First-principles data

Fe4CoNi3 [I4/mmm], +1.5% uniaxial strain along [001]; SevenNet-0 (machine-learned potential); volume: 11.3 Å³ per atom
Ni3Al4 [C2/m], +2.4% biaxial strain in the (100) plane; EAM (force field); energy relative to the unstrained cell: 8.575 meV/atom; mean in-plane stress, positive in tension: 3.878 GPa
monoclinic Ga8 S3 Se5 [No. 8]; HSE06@PBE; theoretical smallest direct gap: 2.035 eV
hexagonal C2 Nb1 Si1 [No. 186]; GGA-PBE (remark: without LO-TO splitting); highest zone-center phonon frequency: 688 cm⁻¹
Fe2CoNi [P2/m], +2% uniaxial strain along [010]; EAM (force field); volume: 11.5 Å³ per atom
TaS2, sheet; GGA-PBEsol; density of states within about 0.2 eV of the Fermi level: 0.489 states/eV per atom
Bi1 Sb3 Te6, ultrathin sheet; GLLB-SC; mean electron effective mass: 0.11 electron masses
hexagonal As1 Bi1 [No. 194]; GGA-PBE; energy relative to the R3m structure: 108.1 meV/atom
hexagonal C2 Si1 Sn1 [No. 187]; rev-vdW-DF2; hole mass (harmonic mean over directions): 0.593 m_e; shear modulus (Hill average): 35.02 GPa; Young's modulus (Hill average): 90.78 GPa; elastic constant C11: 356.4 GPa; elastic constant C12: 171.5 GPa
AlB2-type TiB2 [P6/mmm]; r²SCAN; volume: 8.5 Å³ per atom [experiment: volume = 8.59 Å³/atom (diffraction)]
orthorhombic Ag2 In1 [No. 25], -1.2% biaxial strain in the (100) plane; PBE+D3; density of states within about 0.4 eV of the Fermi level: 0.291 states/eV per atom; mean in-plane stress, positive in tension: -1.505 GPa
monoclinic Al1 As3 Ga1 In2 Sb1 [No. 8], -1.5% uniaxial strain along [100]; LDA; volume: 26.1 Å³ per atom